{"formula": "Ba₂ThZrO₆", "sg": "P2₁/c, no. 14", "xc": "r2SCAN", "volume [Å³ per atom]": 16.5}
{"formula": "GeNb2Se4", "sg": "P21/c", "xc": "r²SCAN+rVV10", "volume [Å³ per atom]": 22.3}
{"formula": "ZnGa₂SnAs₄", "sg": "I-42m, no. 121", "xc": "r2SCAN", "volume [Å³ per atom]": 24.0}
{"formula": "Cs₂LiAlAs₂", "sg": "Ibam, no. 72", "xc": "r2SCAN", "volume [Å³ per atom]": 29.4}
{"formula": "Sr₁₁HgZn₂₄O₃₆", "sg": "P2/m, no. 10", "xc": "HSE06", "volume [Å³ per atom]": 12.4}
{"formula": "Ba₈Zr₃TiSe₂S₁₄", "sg": "Cmmm, no. 65", "xc": "vdW-DF3-opt2", "volume [Å³ per atom]": 27.1}
{"formula": "GdMg₇Hg₂₄PTe₃₁", "sg": "R3m, no. 160", "xc": "r²SCAN+rVV10", "volume [Å³ per atom]": 34.3}
{"formula": "Sc₄GeP₂Se", "sg": "P4/mmm, no. 123", "xc": "r2SCAN", "volume [Å³ per atom]": 19.7}
{"formula": "CsSm₆₃", "sg": "Fm-3m, no. 225", "xc": "r2SCAN", "volume [Å³ per atom]": 34.3}
{"formula": "PrC₁₂Br₂", "sg": "Fmmm, no. 69", "xc": "r²SCAN+rVV10", "volume [Å³ per atom]": 14.2}
{"formula": "TlCo₃S₅", "sg": "C2/m, no. 12", "xc": "r2SCAN", "volume [Å³ per atom]": 16.8}
{"formula": "GdYBi22Cu8O48", "sg": "P1", "xc": "r²SCAN+U", "volume [Å³ per atom]": 14.7}
{"formula": "ilmenite-type CdTiO₃", "xc": "HSE06", "volume [Å³ per atom]": 11.8, "experimental value": "volume 11.85 Å³/atom (diffraction)"}
{"formula": "Y5TaWO12", "sg": "P-1", "xc": "r2SCAN", "volume [Å³ per atom]": 13.2}
{"formula": "Sr₂LaAlO₅", "sg": "Ima2, no. 46", "xc": "r²SCAN+rVV10", "volume [Å³ per atom]": 14.2}
{"formula": "Na₇La₈NS₁₄", "sg": "Cm, no. 8", "xc": "r2SCAN", "volume [Å³ per atom]": 25.1}
{"formula": "BiTe₂", "sg": "R-3m, no. 166", "xc": "rev-vdW-DF2", "volume [Å³ per atom]": 33.7}
{"formula": "Ca₃Pd₁₅Bi₂", "sg": "P-6m2, no. 187", "xc": "r2SCAN", "volume [Å³ per atom]": 17.1}
{"formula": "apatite Ca₅(PO₄)₃F", "xc": "r2SCAN", "volume [Å³ per atom]": 12.4, "experimental value": "volume 12.52 Å³/atom (diffraction)"}
{"formula": "LiNiSn", "sg": "P2₁/m, no. 11", "xc": "r2SCAN", "volume [Å³ per atom]": 15.2}
{"formula": "Cu₁₆Ta₃Nb₁₂WO₄₈", "sg": "C2, no. 5", "xc": "r2SCAN", "volume [Å³ per atom]": 13.8}
{"formula": "CaNiBN", "sg": "P4/nmm", "xc": "r2SCAN", "volume [Å³ per atom]": 11.7}
{"formula": "TeO₂", "sg": "Pnma, no. 62", "xc": "r2SCAN", "volume [Å³ per atom]": 14.7, "experimental value": "TeO2 (P41212): volume 14.70 Å³/atom (diffraction)"}
{"formula": "Sr2CuO2I2", "sg": "P4/mnc", "xc": "r²SCAN+U+rVV10", "volume [Å³ per atom]": 24.3}